When unstrained HgS (P3221) is measured, the band gap is 2.27 eV (roughly, an optical gap, at an unstated temperature).
Task: estimate the rMS-RPBEl result for cinnabar (HgS) (+1.5% equibiaxial strain in (112̄0), other strain components zero).
Answer: computed minimum direct energy gap 2.086 eV

Task: estimate the HSE06 result for PbBiSe2F in P4/nmm (on the lattice of BaBiSe2F).
Answer: absorption edge at α = 10 μm⁻¹ 1.568 eV, reflectivity at 589 nm 41.84 %, refractive index at 589 nm 4.243, extinction coefficient at 589 nm 1.301, refractive index at 193 nm 1.383 and extinction coefficient at 193 nm 1.773